Calculated properties

SnGeSi₄ (#44) was studied in DFT-PBEsol, where its ΔH_f equals 0.09 eV atom⁻¹.
OsGe (#198) (at the lattice parameters of OsSi) was studied in DFT-PBEsol, where its min. optical phonon freq. at Γ (imag. as negative) equals 103.2 cm⁻¹.
Within PBE+D3(BJ), TiS2 (P-3m1) (-1.2% biaxial strain in the (0001) plane) is found to have a calculated VBM–CBM gap of 0.00 eV. In the lab, unstrained TiS2 (1T, P-3m1) shows a band gap of 0.17 eV.
Within DFT-PBEsol, HfMo₃N₄ (#164) (biaxially strained by -4.5% in the (0001) plane, cell otherwise fixed) is found to have a density of states within about 0.2 eV of the Fermi energy of 0.321 states/eV per atom, a ΔE vs. the undeformed cell of 111.0 meV/atom and an average in-plane stress (tensile positive) of -42.89 GPa.
Within DFT (LDA), ordered Cu₂Sn₀.₅Si₀.₅O₄ (#10) (biaxially strained by -1.5% in the (001) plane) (remark: doubtful: the average over energy may be far from the value at the Fermi level itself, and can even change the other way) is found to have a density of states within about 0.4 eV of the Fermi energy of 0.551 states/eV per atom.
Within PET-OMat-S (machine-learned potential), ordered Sn₀.₂₅Ge₀.₇₅O₂ (#65) (+1.2% strain applied along the [010] axis) is found to have a ΔE vs. the undeformed cell of 1.568 meV/atom and a uniaxial tensile stress (negative in compression) of 3.974 GPa.
Within DFT-PBEsol, ordered Cd₀.₇₅Zn₀.₂₅S₀.₂₅Se₀.₇₅ (#8) (biaxially strained by +1% in the (001) plane) is found to have a calculated lowest direct bandgap of 0.592 eV.
Within DFT-PBEsol, LuPd₄P₂ (#136) is found to have a min. optical phonon freq. at Γ (imag. as negative) of 42.95 cm⁻¹.
Within PBE+U, Mg₂CuV₂O₈ (#14) is found to have a cell parameter a of 6.466 Å, a b-axis lattice constant of 8.239 Å, a cell length c of 6.278 Å and a conventional-cell β of 115.6 °. When it is measured, a = 6.167, b = 8.172, c = 6.4 Å (single crystal, single-crystal diffraction, on the paper's own axes).
Within PBE+U, Na5MnSbO6 (P-31c) is found to have a magnetic moment per atom of 0.39 μ_B/atom.
Within PBE+D3(BJ), ordered In₀.₅Ga₀.₅Te (#187) (remark: doubtful: the gap is so narrow that the bands may be crossed or inverted) is found to have a calculated VBM–CBM gap of 0.14 eV.
Rh₃Ge (#221) (at the lattice parameters of Pd₃Ge) was studied in DFT-PBE, where its mean distance to the closest neighbouring atom equals 2.780 Å and its Rh-site bond length averaged over the 12 nearest neighbours equals 2.780 Å.
Within GFN1-xTB (tight binding), ordered Al₀.₅Ga₁.₅O₃ (#8) (+2% strain applied along the [001] axis) is found to have a ΔE vs. the undeformed cell of 2.336 meV/atom and a uniaxial tensile stress (negative in compression) of 3.361 GPa.
Within WC, Fe₂GaO₄ (#74) is found to have a calculated VBM–CBM gap of 0.00 eV.
YGaAl₂N₄ (#111) (+1% strain applied along the [001] axis) was studied in PET-OMAD-S (machine-learned potential), where its volume per atom equals 12.4 A^3/atom.
Within GFN1-xTB (tight binding), Si₄Ge₃C (#215) (-1% strain applied along the [111] axis) is found to have a volume per atom of 19.4 A^3/atom.